PET-OMat-S (machine-learned potential) gives a neutral molybdenum antisite on the niobium site in TaNb2MoAl12 (space group Pmmm, no. 47) (32-atom cell, from the pure elements) a formation energy E_f of 0.52 eV.
PBE+D4 predicts that a neutral O interstitial in alpha-cristobalite SiO2 (space group P41212) (24-atom cell, Si-rich) (remark: doubtful: it includes the strain energy of another functional's geometry) has a formation energy E_f of 6.11 eV.
PBE+D3(BJ) predicts that a neutral missing tin atom (next to 3 S and 3 Se) in SnSSe (space group P3m1, no. 156) (36-atom cell) (remark: doubtful: the moment doesn't fit the electron count, so bands are partly filled on this k-mesh) has a total spin moment per cell of 0.685 Bohr magnetons and a maximum atom-resolved spin moment of 0.117 Bohr magnetons.
PBEsol predicts that the CdHgSTe (11-20) surface (space group P3m1, no. 156) (6.6 Å film) has a mean NN distance of 2.552 angstrom, a film thickness t from the outermost nuclear positions of 4.991 angstrom and a minimum distance between any two atoms of 2.455 angstrom.
PBE0 gives the rhombohedral CdSnO3 (11-20) surface (11.0 Å film) an ionization potential (IP) of 8.17 eV.
revPBE predicts that the (010) surface of MoP2 (space group Cmc21) (22.3 Å film) has an electronic DOS in a window of about ±0.2 eV centered on the Fermi energy of 0.213 states/eV per atom.
HSE06@PBE gives the Al3P2As (11-20) surface (space group P3m1, no. 156) (3.9 Å film) a calculated band gap E_g of 2.90 eV.
PBE+D3(BJ) predicts that rhombohedral SbI3 (space group R-3) has a cell volume per atom of 40.3 Å³ per atom. In experiments on it, the volume is 42.20 Å³/atom (diffraction).
PET-OMat-S (machine-learned potential) predicts that Al substituting for Ge (next to 1 Ge and 3 Si) in SnGe2Si5 (space group P3m1) (1 in 8) has a substitution energy of 0.18 eV.
PBEsol gives Zn4Te3Se (space group P-43m, no. 215) an electron effective mass m* of 0.08 m₀.
PBEsol gives the NiAl2 (11-20) surface (space group P-3m1, no. 164) (4.2 Å film) a mean NN distance of 2.426 angstrom, a film thickness t from the outermost nuclear positions of 2.948 angstrom and a minimum distance between any two atoms of 2.377 angstrom.
PBEsol gives the rock-salt PbSe (0 0 1) surface (space group Fm-3m, no. 225) (9.2 Å film) an ionization potential (IP) of 4.46 eV.
PBEsol gives a (0001) slab of FeCo2 (about 12 Å thick ({111} on the underlying cubic axes)) a total magnetic moment per atom of 1.93 Bohr magnetons per atom.
PBE+D3(BJ) predicts that a two-dimensional (2D) nanosheet of Bi2Sb4Se2Te7 (space group Cm, no. 8) (2 layers) has a cleavage energy E_cl of 0.44 J m-2.
r²SCAN gives an aluminum-on-silicon substitution in β-Si3N4 (space group P63/m, no. 176) (1 in 12) (remark: doubtful: the moment doesn't fit the electron count, so bands are partly filled on this k-mesh) a total spin moment per cell of 0.777 Bohr magnetons and a maximum atom-resolved spin moment of 0.173 Bohr magnetons.
SevenNet-0 (machine-learned potential) predicts that the In4GaPAs4 (0 1 0) surface (space group Imm2, no. 44) (8.4 Å film) has a surface formation energy of 0.43 J m-2.
PBE gives the Na5Cl3I2 (1 0 0) surface (space group C2/m, no. 12) (6.1 Å film) a mean NN distance of 2.689 angstrom, a film thickness t from the outermost nuclear positions of 4.345 angstrom and a minimum distance between any two atoms of 2.605 angstrom.
PBE predicts that Hf5N5O2 (space group C2/m, no. 12) has an E_f of -2.13 eV/atom.
RPBE predicts that the NiP (0 1 0) surface (space group Pbca, no. 61) (10.3 Å film) has an electronic DOS in a window of about ±0.2 eV centered on the Fermi energy of 0.486 states/eV per atom.
PBEsol predicts that Ge3Sn (space group Pmn21, no. 31) has an E_f of 0.04 eV/atom.
PBEsol predicts that Cs2SnBr5Cl (space group I4mm, no. 107) has a mean clamped-ion dielectric constant of 3.513 and a directionally averaged long-wavelength refractive index of 1.874.
PBEsol gives the BaLa2ZrO6 (0 0 1) surface (space group P21/c, no. 14) (6.0 Å film) an ionization potential (IP) of 4.78 eV.
PBE predicts that PtPdSe2S2 (space group P21/c) has a calculated band gap E_g of 0.28 eV.
LDA gives Ti3CN2 (space group P-3m1, no. 164) an electronic DOS in a window of about ±0.2 eV centered on the Fermi energy of 0.396 states/eV per atom.
rSCAN gives MgZnNi4O8 (space group I-4, no. 82) a cell volume per atom of 9.8 Å³ per atom.
PBEsol predicts that Sn2GeSi9 (space group Cm) has a mean nearest-neighbour (NN) distance of germanium for a coordination number of 4 of 2.384 angstrom and a mean nearest-neighbour (NN) distance of tin for a coordination number of 4 of 2.543 angstrom.
PBE gives a neutral missing selenium atom in a sheet of TiSSe (36-atom cell) a calculated energy separation between the highest filled and lowest empty states of 0.000 eV.
r²SCAN+D3(BJ) predicts that W3S5Se (space group Cm, no. 8) has an average interlayer spacing of 6.268 angstrom.
PBEsol predicts that Cu4ICl3 (space group P-43m, no. 215) has a direction-averaged hole mass m_h (harmonic mean) of 0.595 m₀, a G_H of 12.65 GPa, a Young's modulus (Voigt–Reuss–Hill average) of 35.35 GPa, a maximum zone-centre phonon frequency ω_max of the modelled cell of 232.7 cm⁻¹, a mixing energy relative to CuI and CuCl in the F-43m structure of 16.97 meV per atom and a VRH Poisson's ratio of 0.397.
PBEsol predicts that the HfTiSi4 (0 1 0) surface (space group Amm2, no. 38) (5.4 Å film) has a work function of 4.55 eV.
PBEsol predicts that the CoPd (1 0 0) surface (space group Pmmn, no. 59) (4.0 Å film) has a mean NN distance of 2.408 angstrom, a film thickness t from the outermost nuclear positions of 2.670 angstrom and a minimum distance between any two atoms of 2.254 angstrom.
WC gives the K2PbSiTe4 (0 1 0) surface (space group C2/m, no. 12) (8.4 Å film) a CBM depth below vacuum of 2.96 eV.